The (010) surface of Cs2AgCuO4 [Amm2] (10.4 Å film) was studied in r2SCAN+rVV10, where its ionisation energy equals 3.70 eV.
Within LDA, C15 TiCo2 [No. 227] is found to have a DOS near E_F (about ±0.4 eV) of 1.425 states/eV per atom.
ScAgGa [No. 189] was studied in r2SCAN+D3(BJ), where its volume per atom equals 17.9 A^3/atom.
Within r²SCAN, La2NiGa10 [No. 139] is found to have a DOS near E_F (about ±0.4 eV) of 0.218 states/eV per atom.
a (1 1 0)-oriented VRhSb surface [No. 216] (4.2 Å thick film) was studied in r²SCAN (remark: doubtful), where its γ_surf equals 1.30 J/m².
Within HISS, the (001) surface of Ti3Cu2Al4 [C2/m] (13.5 Å film) is found to have a DOS near E_F (about ±0.2 eV) of 0.325 states/eV per atom.
The Li_Nb defect in cubic Laves phase NbCo2 (1/8 substitution) was studied in OFR2, where its DOS near E_F (about ±0.4 eV) equals 1.394 states/eV per atom and its spin polarization near the Fermi level equals -13.67 %.
Within HSE06, Ca2IrO4 [No. 65] is found to have a DOS near E_F (about ±0.4 eV) of 0.272 states/eV per atom.
The Sn_Bi defect in YBiO3 [No. 15] (1/8 substitution) was studied in r²SCAN, where its total magnetic moment per cell equals 1 μB and its max. atomic spin moment m_s equals 0.142 μB.
Within LDA, the Va_Sn^0 defect (site 2 of 2) in GeSiCSn [No. 6] (relative to the pure elements, supercell of 32 atoms) (remark: doubtful: it includes the strain energy of another functional's geometry) is found to have a defect formation enthalpy ΔH_f of 0.87 eV.
Within BLYP, the Ti_Al^0 defect (11-fold site) in TiIrAl5 [No. 123] (28-atom simulation cell) is found to have a DOS near E_F (about ±0.4 eV) of 0.456 states/eV per atom.
a (0 0 1)-oriented ullmannite-type IrSbSe surface [No. 198] (12.4 Å thick film) was studied in SCAN (remark: doubtful: it includes the strain energy of another functional's geometry), where its γ_surf equals 1.26 J/m².
In experiments on LaAuO3 (Pbcm), the volume is 15.02 Å³/atom (diffraction). Within SevenNet-l3i5 (machine-learned potential), LaAuO3 [No. 11] is found to have a volume per atom of 16.3 A^3/atom.
Within WC, PtPdNi2 [No. 166] is found to have a net magnetization of 0.51 μB/atom.
BaV2O6 [C222] was studied in HSE06, where its computed largest gap near E_F equals 4.509 eV and its computed electronic gap between occupied and empty levels equals 4.509 eV.
Ba3Se2Po [No. 164] was studied in r2SCAN+D3(BJ)-ATM, where its volume per atom equals 39.2 A^3/atom.